First-principles data

Calculations on PdPtGaAl intermetallic [P4mm] with SevenNet-l3i5 (machine-learned potential) (remark: doubtful: it relaxed to a cell whose proportions differ from the given one's by over 8%; without LO-TO splitting) yield a highest zone-center phonon frequency of 291 cm-1.
Calculations on scandium indium aluminum oxide (Sc2InAlO6) [R3] with r2SCAN meta-GGA (remark: without LO-TO splitting) yield a highest zone-center phonon frequency of 662 cm-1.
Calculations on alpha-GeTe [R3m] (+1.5% biaxial strain in the (0001) plane) with PET-OMat-S (machine-learned potential) (remark: without LO-TO splitting) yield a highest zone-center phonon frequency of 141 cm-1. As measured, unstrained GeTe (rhombohedral, R3m) has a highest zone-centre phonon of 140 cm⁻¹ (A1 mode, Raman).
With DFT (PBE), we obtain for mercury zinc sulfide (HgZnS2) [P3m1] (-1.6% uniaxial strain along [0001]) (remark: without LO-TO splitting) a highest zone-center phonon frequency of 313 cm-1.
With SevenNet-l3i5 (machine-learned potential), we obtain for hafnium tin oxide (HfSnO4) [Cmmm] (remark: without LO-TO splitting) a highest zone-center phonon frequency of 738 cm-1.
Calculations on Sr2Pt5Mg5 intermetallic [Amm2] with PET-OMAD-S (machine-learned potential) (remark: without LO-TO splitting) yield a highest zone-center phonon frequency of 382 cm-1.
Calculations on β-tridymite SiO2 (-0.8% uniaxial strain along [0001]) with Vashishta (force field) (remark: without LO-TO splitting) yield a highest zone-center phonon frequency of 580 cm-1. Measurements on unstrained SiO2 (rutile (stishovite), P42/mnm) find a highest zone-centre phonon of 967 cm⁻¹ (Raman scattering).
Calculations on a freestanding sheet of zirconium sulfide (ZrS2) (+1.5% biaxial strain in its plane) with DFT (PBEsol) (remark: without LO-TO splitting) yield a highest zone-center phonon frequency of 355 cm-1.
Calculations on Mg2MoP2F [P-6m2] with PET-MAD-S 1.6 (machine-learned potential) (remark: without LO-TO splitting) yield a highest zone-center phonon frequency of 607 cm-1.
With DFT (PBE), we obtain for rutile-type ZrO2 [P42/mnm] (+3.6% biaxial strain in the (001) plane, other dimensions held) (remark: without LO-TO splitting) a highest zone-center phonon frequency of 672 cm-1. Experiment gives unstrained ZrO2 (monoclinic, P21/c) a highest zone-centre phonon of 757 cm⁻¹ (highest Raman-active mode, Raman spectroscopy).
With PET-OMAD-S (machine-learned potential), we obtain for InGa2SbAs2 [P3m1] (remark: without LO-TO splitting) a highest zone-center phonon frequency of 244 cm-1.
Calculations on Ga2SeS [P-6m2] with PBE+D3(BJ) (remark: without LO-TO splitting) yield a highest zone-center phonon frequency of 342 cm-1. In the lab, GaSe0.5S0.5 (alloy, layered hexagonal, P63/mmc) shows a highest zone-centre phonon of 340 cm⁻¹ (Raman spectroscopy).
Calculations on Zr6AgGa2 intermetallic [P-62m] with DFT (PBEsol) (remark: without LO-TO splitting) yield a highest zone-center phonon frequency of 228 cm-1.
Calculations on w-BN [P63mc] (+0.8% biaxial strain in the (10-10) plane) with DFT (PBEsol) (remark: without LO-TO splitting) yield a highest zone-center phonon frequency of 1106 cm-1. In experiments on unstrained BN (hexagonal, AA' stacking, P63/mmc), the highest zone-centre phonon is 1366 cm⁻¹ (Raman spectroscopy).
Calculations on HfZrNb2O8 [Amm2] with MACE-MPA-0 (machine-learned potential) (remark: without LO-TO splitting) yield a highest zone-center phonon frequency of 635 cm-1.
With EAM (force field), we obtain for TiTa intermetallic [Cmmm] (+2.4% uniaxial strain along [100]) (remark: without LO-TO splitting) a highest zone-center phonon frequency of 239 cm-1.
Calculations on B7P3Sb4 [R3m] with PET-MAD-S 1.6+D3(BJ) (machine-learned potential) (remark: without LO-TO splitting) yield a highest zone-center phonon frequency of 790 cm-1.
Calculations on S [P3221] (+1.5% biaxial strain in the (0001) plane, other dimensions held) with PBEsol+D3 (remark: without LO-TO splitting) yield a highest zone-center phonon frequency of 489 cm-1. Experimentally, unstrained S (orthorhombic (rhombic), Fddd) has a highest zone-centre phonon of 473 cm⁻¹ (polycrystal, 300 K, Raman-active Ag internal mode, Raman scattering).
Calculations on W2Pt [Fm-3m] (on the lattice of W2Ni) with SevenNet-l3i5 (machine-learned potential) (remark: without LO-TO splitting) yield a highest zone-center phonon frequency of 212 cm-1.
With DFT (PBEsol), we obtain for Zn3HgTe4 [P63mc] (remark: without LO-TO splitting) a highest zone-center phonon frequency of 182 cm-1.
Calculations on RuCo3GeSi3 [R3] with PET-OMat-S (machine-learned potential) (remark: without LO-TO splitting) yield a highest zone-center phonon frequency of 403 cm-1.
Calculations on Ag5CuSn2 [Pm] with PET-OMat-S (machine-learned potential) (remark: without LO-TO splitting) yield a highest zone-center phonon frequency of 147 cm-1.
Calculations on InGa6N2Sb5 [R3m] with SevenNet-l3i5 (machine-learned potential) (remark: without LO-TO splitting) yield a highest zone-center phonon frequency of 615 cm-1.
Calculations on hafnium nickel silicide (HfNiSi) [F-43m] with r2SCAN meta-GGA (remark: without LO-TO splitting) yield a highest zone-center phonon frequency of 308 cm-1.